First-principles data

[r2SCAN meta-GGA] titanium chromium aluminum carbide Ti₂Cr₂AlC₃ in P6₃/mmc, #194: D_calc = 4.96 g/cm^3, energy above the lowest-energy combination of other phases = -2 meV atom⁻¹, DOS(EF) = 0.20 per eV per atom
[r2SCAN, quasi-harmonic to first order] Mg-Au-Al compound MgAu₃Al₅ in Imm2, #44: average linear CTE at room temperature (r2SCAN) = 11.4 ppm/°C, r²SCAN mean coefficient of linear thermal expansion (CLTE) between 300 and 1000 K = 12.2 ppm/°C, mode-averaged Grüneisen parameter at room temperature calculated with the r²SCAN functional = 1.71, αV BT (300 K, r²SCAN) = 3.52 MPa/K
[r2SCAN meta-GGA] AlSc₃Fe₃MnY₈O₂₄ in Cc, #9: volume = 11 Å³/atom
[PBEsol+DMFT at 600 K with a fixed double counting] La2Pd12Si7 in P-3: magnetic-ion contribution to the states at the poorer edge of the DMFT gap (0 if there is no gap or a wide band sets it) = 0.00 %
[diffusion Monte Carlo on cohesion (with LDA's fixed nodes, against r2SCAN)] Ca₃AsP in R3c, #161: DMC correction to the cohesive energy = -0.26 eV per atom
[r2SCAN meta-GGA] AlInSe₂S in Cc, #9: D_calc = 4.14 g/cm^3, energy above the lowest-energy combination of other phases = 36 meV atom⁻¹, cohesive energy of the solid = 3.70 eV per atom
[QSGW with the vertex] SbICl6 in C2/m: quasiparticle band gap from QSGW including vertex corrections = 3.18 eV, Eg^dir (QSGW + vertex) = 3.25 eV
[r2SCAN meta-GGA] niobium boride Nb₇B₂ in I4/mmm, #139: calculated VBM–CBM gap = 0.0 eV
[spin-polarised G₀W₀@HSE06] lithium copper nickel oxide Li₃Cu₃Ni₂O₈ in R3̄m, #166, start: HSE06: onset of empty d states above EC in HSE06-based G0W0 = 0.00 eV
[r2SCAN+rVV10] trigonal iridium ditelluride: D_calc = 10.17 g/cm^3, cohesive energy of the solid = 4.51 eV per atom, DOS(EF) = 0.566 per eV per atom; vs observed: density = 10.3 g/cm³ (X-ray density)
[the learned potential PET-MAD, at its own relaxed structure and not DFT's] La2MgTe4 in Fd-3m: volume after relaxation with a machine learning potential = 39.23 Å³/atom, formation energy from a machine learning potential at its own optimized geometries = -1.590 eV per atom, MLIP energy above competing phases (MLIP-relaxed structures) = 83 meV atom⁻¹
[a learned potential, on a structure that the potential relaxed and DFT didn't] BaBeF₄ (barium tetrafluoroberyllate) in P4/nmm, #129: volume of the MLFF-optimized structure without DFT optimization = 13.38 Å³/atom, E_f (MLIP energy and geometry, not DFT-relaxed) = -3.868 eV per atom, MLIP energy above competing phases (MLIP-relaxed structure, no DFT relaxation) = 112 meV atom⁻¹; vs observed: BaBeF4 (Pnma): volume = 13.59 Å³/atom (diffraction)
[r2SCAN meta-GGA] niobium manganese iron germanide Nb₄MnFeGe in P2/m, #10: calculated VBM–CBM gap = 0.0 eV
[r2SCAN meta-GGA] HfMo2 in I4/mmm: ΔEf = -0.1 eV per atom; vs observed: HfMo2 (Fd-3m): formation enthalpy = -19.2 kJ/mol (powder, high-temperature direct synthesis calorimetry)
[r2SCAN+U] CoAlO3 in R3c: ΔEf = -2.3 eV per atom
[r2SCAN meta-GGA] erbium iron nitride ErFe₃N₄ in I4̄2m, #121: volume = 11 Å³/atom
[r2SCAN+DMFT at 600 K with a fixed double counting, paramagnetic] NiFeSbAs in P2₁/m, #11, double counting: fixed, bands: r2scan, kelvin: 600: DMFT bandgap Eg in the PM phase = 0.0 eV, largest long-time local moment (z component, paramagnetic DMFT) = 0.75 μB, largest instantaneous local magnetic moment along one axis from DMFT = 1.90 μB
[r2SCAN meta-GGA] bismuth rhodium oxide Bi₆RhO₁₂ in R3̄, #148: calculated lowest direct bandgap = 0.27 eV
[PBEsol+DMFT at 600 K with a fixed double counting, paramagnetic] zinc-blende manganese telluride, double counting: fixed, bands: pbesol, kelvin: 600: DMFT bandgap Eg in the PM phase = 0.7 eV, largest long-time local moment (z component, paramagnetic DMFT) = 4.32 μB, largest instantaneous local magnetic moment along one axis from DMFT = 4.38 μB; vs observed: MnTe (zincblende, F-43m): band gap = 3.2 eV (film, s-p bandgap, MBE epilayer, optical reflectance)
[r2SCAN meta-GGA] erbium iron nickel carbide Er₂FeNiC₂ in P4₂/mmc, #131: bulk modulus B = 139 GPa
[PBEsol+DMFT at 600 K with a fixed double counting] copper cobalt aluminum selenide Cu₆Co₂Al₅Se₁₂ in P4̄m2, #115, double counting: fixed, bands: pbesol, kelvin: 600: magnetic-ion contribution to the states at the poorer edge of the DMFT gap (0 if there is no gap or a wide band sets it) = 0.00 %
[r2SCAN meta-GGA] Ra3Fe2ZrTi2Ge2N6 in P4/nmm: D_calc = 7.46 g/cm^3, energy above the lowest-energy combination of other phases = 68 meV atom⁻¹, cohesive energy of the solid = 5.10 eV per atom, DOS(EF) = 0.20 per eV per atom
[r2SCAN+rVV10] RbPbCl₃ (rubidium lead trichloride) in R3m, #160: D_calc = 3.71 g/cm^3, energy above the lowest-energy combination of other phases = 85 meV atom⁻¹, cohesive energy of the solid = 3.31 eV per atom
[r2SCAN+U] titanium ruthenium oxide TiRu₃O₆ in P6/mmm, #191 (remark: the magnetic order is undecided): maximum local magnetic moment = 0.84 μB, saturation magnetic polarisation Js = 0.00 T, magnitude of the spin polarization at the Fermi level = 0.00 %, FM stabilisation energy against the most favourable competing order = -1 meV per magnetic atom
[r2SCAN meta-GGA] In2B in C2/m: volume = 21 Å³/atom
[r2SCAN+DMFT at 600 K with a fixed double counting, paramagnetic] NbV5In2 in P-4m2, double counting: fixed, bands: r2scan, kelvin: 600: DMFT bandgap Eg in the PM phase = 0.0 eV, largest long-time local moment (z component, paramagnetic DMFT) = 0.64 μB, largest instantaneous local magnetic moment along one axis from DMFT = 1.99 μB
[r2SCAN+U] NiTl₂GeO₅ in P1, #1 (remark: the magnetic order is undecided): total magnetic moment per atom = 0.1 μB per atom
[r2SCAN meta-GGA] Be₄ScC₂N in R3m, #160: shear modulus μ = 198 GPa, modulus of elasticity = 448 GPa
[PET-MAD, harmonic, on a structure that the potential relaxed and DFT didn't] Y2NbO5 in C2/m: lowest zone-center optical phonon frequency (MLIP, imaginary shown as negative) = 126 cm-1, ML-potential frequency of the top Gamma-point phonon excluding the LO shift = 731 cm-1, lowest vibrational wavenumber among modes that double the unit cell (machine-learned force field, negative when imaginary) = 56 cm-1, most negative phonon frequency (MLIP, 0 if no imaginary modes) = 0 cm-1, MLIP maximum phonon frequency = 731 cm-1, ⟨ωph⟩ (ML potential) = 334 cm-1
[r2SCAN meta-GGA] nickel copper silicide NiCuSi₂ in P4̄2m, #111: total magnetic moment per atom = 0.0 μB per atom
[r2SCAN meta-GGA] Fe4AlGeSi3 in P4mm: bulk modulus B = 218 GPa
[r2SCAN meta-GGA] chromium germanide CrGe₄ in Pmma, #51: maximum local magnetic moment = 2.63 μB, saturation magnetic polarisation Js = 0.00 T, magnitude of the spin polarization at the Fermi level = 0.00 %